Simulation summary

## orthorhombic Hg₂CdSTe₂ [#44]
GGA-PBE results
remark: without LO-TO splitting
highest-frequency Γ mode without LO–TO splitting: 223 1/cm

## rhombohedral ordered Mg₀.₄Zn₀.₆Se [#160]
AM05 results
remark: without LO-TO splitting
highest-frequency Γ mode without LO–TO splitting: 328 1/cm

## trigonal ordered In₀.₅Al₀.₅P₀.₅As₀.₅ [#156], ε_biax = -1% in the (0001) plane
GGA-PBEsol results
remark: without LO-TO splitting
highest-frequency Γ mode without LO–TO splitting: 411 1/cm

## 4H-SiC [#186], ε_biax = +2.25% in the (0001) plane
MEAM (force field) results
remark: without LO-TO splitting
highest-frequency Γ mode without LO–TO splitting: 1157 1/cm
experiment: unstrained SiC (3-layer polytype, F-43m): highest zone-centre phonon 795 cm⁻¹ (Raman)

## hexagonal LiAuS [#194]
BLYP results
remark: without LO-TO splitting
highest-frequency Γ mode without LO–TO splitting: 136 1/cm

## Ir3Pb2Se2 [R-3m]
MACE-MPA-0 (machine-learned potential) results
remark: doubtful: it relaxed to a cell whose proportions differ from the given one's by over 8%; without LO-TO splitting
highest-frequency Γ mode without LO–TO splitting: 183 1/cm

## In2GaP3 [P3m1]
RPBE results
remark: without LO-TO splitting
highest-frequency Γ mode without LO–TO splitting: 338 1/cm

## orthorhombic Ti₃NbO₈ [#71]
SevenNet-l3i5 (machine-learned potential) results
remark: without LO-TO splitting
highest-frequency Γ mode without LO–TO splitting: 650 1/cm

## alpha-Mg3Bi2 [P-3m1]
PET-OMat-S (machine-learned potential) results
remark: without LO-TO splitting
highest-frequency Γ mode without LO–TO splitting: 214 1/cm

## tetragonal Au₂ZnSiS₄ [#121]
PET-MAD-S 1.6 (machine-learned potential) results
remark: without LO-TO splitting
highest-frequency Γ mode without LO–TO splitting: 483 1/cm

## cubic Rb₂AgSbCl₆, lattice parameters set to Cs₂AgSbCl₆ values
GGA-PBEsol results
remark: without LO-TO splitting
highest-frequency Γ mode without LO–TO splitting: 270 1/cm

## HfZrSe4 [I-4m2], at 3 GPa
MACE-MPA-0 (machine-learned potential) results
remark: without LO-TO splitting
highest-frequency Γ mode without LO–TO splitting: 155 1/cm